Computed values

We ran r2SCAN+rVV10 on Ba4Sn2SO7 [C2/m] and found that its formation enthalpy is -2.45 eV/atom. We ran DFT-r2SCAN on TiNbSn2As2 [P4mm] and found that its formation enthalpy is -0.22 eV/atom. When MgAg2SnS4 [I-42m] is calculated with DFT-HSE06 (remark: doubtful: it includes the strain energy of another functional's geometry), the formation enthalpy is -0.63 eV/atom. When Ir3Co4Pt [P4mm] is calculated with DFT (LDA), the formation enthalpy is 0.08 eV/atom. We ran MS-B86bl on MgCa [Pm-3m] and found that its formation enthalpy is -0.06 eV/atom. When K3CrO8 [I-42m] is calculated with vdW-DF2, the formation enthalpy is -1.44 eV/atom. We ran DFT-r2SCAN on In3AlP2Sb2 [P3m1] and found that its formation enthalpy is -0.26 eV/atom. We ran DFT-PBEsol on BaCu3O4 [Cmmm] and found that its formation enthalpy is -1.17 eV/atom. When NbRh2Zn [Fm-3m] is calculated with AM05 (remark: doubtful: it includes the strain energy of another functional's geometry), the formation enthalpy is -0.47 eV/atom. When HfCo2P2 [P-3m1] is calculated with RPA@r2SCAN, the formation enthalpy is -0.77 eV/atom. In the lab, Ag3AuSe2 (I4132) shows a formation enthalpy of -77.17 kJ/mol (powder, 298.15 K, EMF of solid-state galvanic cells). We ran SevenNet-l3i5 (machine-learned potential) on Ag3AuSe2 [R32] and found that its formation enthalpy is -0.06 eV/atom. We ran DFT-r2SCAN on Sc5SnS4 [I4/m] and found that its formation enthalpy is -1.77 eV/atom.